First-principles data

Pt2NiGa in P4/mmm, +4.5% shear strain between [001] and [100] | r2SCAN (remark: without LO-TO splitting) | top optical phonon 242 cm⁻¹
TaSc₃N₄ in Cmmm | PBEsol (remark: without LO-TO splitting) | top optical phonon 612 cm⁻¹
PtTiS₃Te in P3m1 | rVV10 (remark: without LO-TO splitting) | top optical phonon 311 cm⁻¹
scheelite-type zirconium silicate, ε_biax = +1.6% in the (001) plane | PET-OMAD-S+D3(BJ) (machine-learned potential) (remark: without LO-TO splitting) | top optical phonon 852 cm⁻¹ [experiment: unstrained ZrSiO4 (I41/a): highest zone-centre phonon 887 cm⁻¹ (298 K, Raman)]
Mo2PtNi in Pmmm | BEEF-vdW (remark: without LO-TO splitting) | top optical phonon 244 cm⁻¹
SnRh₂Y in I4/mmm | HSE06 (remark: doubtful: differences from other cells or methods may come from unequal k-meshes, smearings or other settings; without LO-TO splitting) | top optical phonon 214 cm⁻¹
ZnRuTi₂ in P4/mmm | PBEsol (remark: without LO-TO splitting) | top optical phonon 306 cm⁻¹
ZnNi₂Sb in Fm3̄m | PBEsol (remark: without LO-TO splitting) | top optical phonon 180 cm⁻¹
ZnCuYLa in F4̄3m, at the lattice parameters of LaYAgZn | PBEsol (remark: without LO-TO splitting) | top optical phonon 123 cm⁻¹
C49 HfSi2 in Cmcm | r2SCAN (remark: without LO-TO splitting) | top optical phonon 456 cm⁻¹
VMgI₄ in R3̄m, +1.2% [112̄0] uniaxial strain | HSE06+D3(BJ) (remark: without LO-TO splitting) | top optical phonon 292 cm⁻¹
Zr₄Sc in I4/m | PET-OMat-S (machine-learned potential) (remark: without LO-TO splitting) | top optical phonon 186 cm⁻¹
ordered Sn₀.₁₂₅Ge₀.₆₂₅Si₀.₂₅ in P3m1 | r2SCAN (remark: without LO-TO splitting) | top optical phonon 467 cm⁻¹
ordered Cs₀.₅Na₀.₅LiSnS₂ in Cm | PBEsol (remark: without LO-TO splitting) | top optical phonon 460 cm⁻¹
ordered In₀.₅Ga₀.₁₂₅Al₀.₃₇₅P in P4̄m2 | PET-OMat-S (machine-learned potential) (remark: without LO-TO splitting) | top optical phonon 430 cm⁻¹
CoNiTa₄ in I422, +0.5% [001] uniaxial strain | r2SCAN (remark: without LO-TO splitting) | top optical phonon 331 cm⁻¹